Simulation summary

[PET-OMat-S (machine-learned potential)] Ni₉Fe₂Mn in Cmmm, No. 65: E_form = -0.10 eV/atom
[revTPSS] HfTaSi3Ge in Cm: electronic density of states near the Fermi level (within about 0.4 eV) = 0.401 states/eV per atom
[HSE06] Ru₂LaLiO₆ in P4/mmm, No. 123, pressurized to 20 GPa: theoretical band-gap energy = 0.00 eV
[PBEsol] CrMoN2 in P4/mmm: crystal density = 7.869 g/cm^3, average nearest-neighbor distance ⟨dNN⟩ = 2.091 Å, a = 2.980 Å, unit-cell edge length c = 4.181 Å, mean distance d_avg of the 6 nearest atoms from the Cr site = 2.102 Å
[PW91] Ga₂LiNaTe₄ in P4̄2c, No. 112: me* = 0.35 mₑ
[PBEsol] Al2PAs in F-43m: me* = 0.31 mₑ
[r2SCAN] CoLiO₂ in P6₃mc, No. 186: theoretical direct gap Eg,dir = 1.856 eV
[MEAM (force field)] AlN in Fm3̄m, No. 225, biaxial ε∥ = -1.6%, (111) plane: total energy per atom referenced to zero strain = 10.26 meV/atom, average of the two in-plane principal stresses (tension taken as positive) = -12.52 GPa
[PBE] MoNbO₅ in Amm2, No. 38, biaxial ε∥ = -2.25%, (001) plane: electronic density of states near the Fermi level (within about 0.2 eV) = 0.290 states/eV per atom, spin polarisation of the electronic states near the Fermi level = -6.33 %
[vdW-DF] PtPdSi in P6̄2m, No. 189, at the lattice parameters of PdNiSi: electronic density of states near the Fermi level (within about 0.2 eV) = 0.147 states/eV per atom
[PBEsol] SnSi5 in P21/m, +2% biaxial strain in the (001) plane: total energy per atom referenced to zero strain = 9.606 meV/atom, average of the two in-plane principal stresses (tension taken as positive) = 3.407 GPa
[PBE] nickeline (NiAs), biaxial ε∥ = -2.4%, (0001) plane: softest optical mode frequency at q = 0 (negative if unstable) = 132.8 cm⁻¹
[LDA] α-NaS, pressurized to 0.5 GPa: volume = 20.8 A^3/atom; vs measured: NaS (R-3m) at ambient pressure: volume = 26.23 Å³/atom (diffraction)
[MACE-MPA-0+D3(BJ) (machine-learned potential)] ScSb3SeTe5 in Cm (remark: doubtful: it relaxed to a cell whose proportions differ from the given one's by over 8%): volume = 28.4 A^3/atom
[PBEsol+SOC] delta-WN: electronic density of states near the Fermi level (within about 0.2 eV) = 0.509 states/eV per atom, average Fermi velocity = 6.831 10⁵ m/s
[r2SCAN] FeCdF₅ in P2₁/c, No. 14: magnetization M = 0.00 μB/atom